First-principles data

BaSnO3 (barium stannate) in P4/mmm, No. 123, neutral O vacancy (site 1 of 2), -3% biaxial strain in the (001) plane, 30-atom supercell
functional: GGA-PBEsol
calculated largest Eg near the Fermi energy: 1.039 eV
calculated highest occupied to lowest unoccupied eigenvalue gap: 1.039 eV
expt.: undoped BaSnO3 (perovskite, Pm-3m): band gap 3.2 eV

C40 CrSi2 in P6222, Ag substituting for Si, 1 in 18
functional: r2SCAN+rVV10
calculated largest Eg near the Fermi energy: 0.369 eV
calculated highest occupied to lowest unoccupied eigenvalue gap: 0.000 eV
expt.: undoped CrSi2 (C40, P6222): band gap 0.35 eV (thermal gap, resistivity and Hall effect)

MgZrTa2O8 in P2, No. 3, neutral Ta vacancy (site 1 of 2), 24-atom supercell
functional: HSE
calculated largest Eg near the Fermi energy: 1.676 eV
calculated highest occupied to lowest unoccupied eigenvalue gap: 0.394 eV
net μ_spin per cell: 5 μB
maximum spin magnetic moment on a single atom: 1.104 μB

TaIrGe in F-43m, No. 216, Pt substitutional on Ir, 1-in-8 replacement
functional: MGGAC
calculated largest Eg near the Fermi energy: 1.236 eV
calculated highest occupied to lowest unoccupied eigenvalue gap: 0.000 eV
expt.: undoped TaIrGe (cubic half-Heusler (LiAlSi-type), F-43m): band gap 1.64 eV (ceramic, 300 K, UV-vis diffuse reflectance)

HfV2WO10 in P4, No. 75, Ti substitutional on vanadium, 1-in-4 replacement
functional: vdW-DF-C09
remark: doubtful: the run may have ended in a false, metastable or unconverged electronic or spin state
calculated largest Eg near the Fermi energy: 1.883 eV
calculated highest occupied to lowest unoccupied eigenvalue gap: 0.000 eV

BaAg2SiSTe3 in P1, No. 1, Bi substitutional on Te (site 3 of 3), 16.7% Bi doping
functional: HSE
remark: doubtful: a hybrid seldom loses a moment, so this one has probably kept a false state from its start
calculated largest Eg near the Fermi energy: 0.548 eV
calculated highest occupied to lowest unoccupied eigenvalue gap: 0.000 eV
net μ_spin per cell: 0.000 μB
maximum spin magnetic moment on a single atom: 0.000 μB

Sr4HfCoO8 in Cmmm, No. 65, neutral interstitial O, 28-atom supercell
functional: r²SCAN
calculated largest Eg near the Fermi energy: 0.606 eV
calculated highest occupied to lowest unoccupied eigenvalue gap: 0.606 eV

Ba3MnNb2O9 in P-3m1, neutral O vacancy (next to 1 Mn and 1 Nb), 30-atom cell
functional: HSE
remark: doubtful
calculated largest Eg near the Fermi energy: 0.738 eV

TlSnCl3 (thallium tin trichloride) in R3c, No. 161
functional: TASK
calculated largest Eg near the Fermi energy: 3.932 eV
calculated highest occupied to lowest unoccupied eigenvalue gap: 3.932 eV

In2Ga3AlSb6 in Pm, neutral Al-on-Ga antisite (site 3 of 3), 24-atom cell
functional: HSE
calculated largest Eg near the Fermi energy: 0.663 eV
calculated highest occupied to lowest unoccupied eigenvalue gap: 0.663 eV

SrMoN3 in P1, No. 1, As substitutional on N (site 4 of 6), 1-in-18 replacement
functional: HSE
calculated largest Eg near the Fermi energy: 1.247 eV
calculated highest occupied to lowest unoccupied eigenvalue gap: 1.247 eV

In5Al2As7 in I-4m2, Zn substituting for In (site 1 of 3), 1 in 10
functional: HSE
calculated largest Eg near the Fermi energy: 0.834 eV
calculated highest occupied to lowest unoccupied eigenvalue gap: 0.000 eV

Tl2Sn2S3 in C2/c, No. 15, neutral S vacancy (2-fold site), 28-atom supercell
functional: OFR2
calculated largest Eg near the Fermi energy: 0.366 eV
calculated highest occupied to lowest unoccupied eigenvalue gap: 0.366 eV

BaNi2P2O8 in R-3, No. 148
functional: HSE
remark: not the ground state
calculated largest Eg near the Fermi energy: 5.188 eV
calculated highest occupied to lowest unoccupied eigenvalue gap: 5.188 eV
maximum spin magnetic moment on a single atom: 1.733 μB
expt.: ordered moment 2 μB (for Ni, 4.2 K, neutron diffraction)

MgZrGe2O7 in C2, No. 5, neutral H interstitial, 33-atom supercell
functional: HSE
calculated largest Eg near the Fermi energy: 3.265 eV
calculated highest occupied to lowest unoccupied eigenvalue gap: 3.265 eV
net μ_spin per cell: 1 μB

Rb3MgH5 in I4/mcm, No. 140
functional: HSE
calculated largest Eg near the Fermi energy: 4.036 eV
calculated highest occupied to lowest unoccupied eigenvalue gap: 4.036 eV

Th3P4-type Th3Sb4
functional: r²SCAN
calculated largest Eg near the Fermi energy: 0.255 eV
calculated highest occupied to lowest unoccupied eigenvalue gap: 0.255 eV

1T-platinum disulfide, Fe substitutional on Pt, 1-in-9 replacement
functional: r2SCAN+rVV10
remark: doubtful: the moment doesn't fit the electron count, so bands are partly filled on this k-mesh
calculated largest Eg near the Fermi energy: 0.303 eV
calculated highest occupied to lowest unoccupied eigenvalue gap: 0.000 eV
expt.: undoped PtS2 (P-3m1): band gap 0.95 eV

GeI2 in P63mc
functional: MGGAC
calculated largest Eg near the Fermi energy: 2.666 eV
calculated highest occupied to lowest unoccupied eigenvalue gap: 2.666 eV
expt.: GeI2 (P-3m1): band gap 2.59 eV (optical measurement)

Zn2SiF8 in C2/m, No. 12, Cl substitutional on F (2-fold site), 1-in-24 replacement
functional: DD-RSH-CAM
calculated largest Eg near the Fermi energy: 9.493 eV
calculated highest occupied to lowest unoccupied eigenvalue gap: 9.493 eV

Al4CO4 in Cmc21
functional: evGW@r2SCAN
calculated largest Eg near the Fermi energy: 6.528 eV
calculated highest occupied to lowest unoccupied eigenvalue gap: 6.528 eV

ordered YSc0.5In0.5N2 in Pmm2, No. 25, neutral Y vacancy (site 2 of 2), 32-atom supercell
functional: GGA-PBEsol
remark: doubtful: the moment doesn't fit the electron count, so bands are partly filled on this k-mesh
calculated largest Eg near the Fermi energy: 1.270 eV
calculated highest occupied to lowest unoccupied eigenvalue gap: 0.000 eV

SrFeO2Cl in C2/m, neutral Fe vacancy, 30-atom cell
functional: M08-SO
remark: not the ground state
calculated largest Eg near the Fermi energy: 4.248 eV
calculated highest occupied to lowest unoccupied eigenvalue gap: 4.248 eV
net μ_spin per cell: 22 μB
maximum spin magnetic moment on a single atom: 4.319 μB

CuF3 (copper(III) fluoride) in P6_322, No. 182, neutral F vacancy, 24-atom supercell
functional: r²SCAN
calculated largest Eg near the Fermi energy: 0.342 eV
calculated highest occupied to lowest unoccupied eigenvalue gap: 0.342 eV